DFT results

- magnesium silicide MgSi [P21/m]: the RPA on formation and cohesion (on r2SCAN's orbitals) RPA energy of formation ΔEf -0.04 eV/atom, cohesive energy in the random-phase approximation 2.96 eV/atom
- FeCo2B [Pnma]: the RPA on formation and cohesion (on r2SCAN's orbitals) (remark: from ferromagnetic hcp Co) RPA energy of formation ΔEf -0.18 eV/atom
- CaAgZn [C2/m]: the RPA on formation and cohesion (on r2SCAN's orbitals) RPA energy of formation ΔEf -0.25 eV/atom, cohesive energy in the random-phase approximation 2.05 eV/atom
- Sc-Ti-Pt compound Sc2TiPt3 [Immm]: the RPA on formation and cohesion (on r2SCAN's orbitals) (remark: from hcp Ti) RPA energy of formation ΔEf -1.15 eV/atom
- Ti4TaN4 [I4/m]: the RPA on formation and cohesion (on r2SCAN's orbitals) (remark: from hcp Ti) RPA energy of formation ΔEf -1.55 eV/atom
- orthorhombic Ta3N5: the RPA on formation and cohesion (on r2SCAN's orbitals) RPA energy of formation ΔEf -1.06 eV/atom, cohesive energy in the random-phase approximation 7.07 eV/atom; vs experimental value: formation enthalpy -849.8 kJ/mol (powder, high-temperature oxide melt drop solution calorimetry)
- Cu3AsTe4 [I-42m]: the RPA on formation and cohesion (on r2SCAN's orbitals) RPA energy of formation ΔEf -0.06 eV/atom, cohesive energy in the random-phase approximation 2.74 eV/atom
- hafnium nitride Hf8N5 [P-4m2]: the RPA on formation and cohesion (on r2SCAN's orbitals) RPA energy of formation ΔEf -1.36 eV/atom, cohesive energy in the random-phase approximation 7.10 eV/atom
- barium copper silicide Ba2CuSi [Amm2]: the RPA on formation and cohesion (on r2SCAN's orbitals) RPA energy of formation ΔEf -0.26 eV/atom, cohesive energy in the random-phase approximation 3.09 eV/atom
- titanium zinc nitride Ti2ZnN [Cmcm]: the RPA on formation and cohesion (on r2SCAN's orbitals) (remark: from hcp Ti) RPA energy of formation ΔEf -1.05 eV/atom
- rock-salt YN: the RPA on formation and cohesion (on r2SCAN's orbitals) RPA energy of formation ΔEf -1.92 eV/atom, cohesive energy in the random-phase approximation 6.44 eV/atom; vs experimental value: formation enthalpy -71.5 kcal/mol (fcc, 298 K), cohesive energy 1197 kJ/mol, or 6.203 eV per atom (heats of formation)
- copper cadmium aluminum telluride CuCd2AlTe4 [I-42m]: the RPA on formation and cohesion (on r2SCAN's orbitals) RPA energy of formation ΔEf -0.52 eV/atom, cohesive energy in the random-phase approximation 2.69 eV/atom
- Sc3SbSe2 [R-3m]: the RPA on formation and cohesion (on r2SCAN's orbitals) RPA energy of formation ΔEf -1.51 eV/atom, cohesive energy in the random-phase approximation 4.72 eV/atom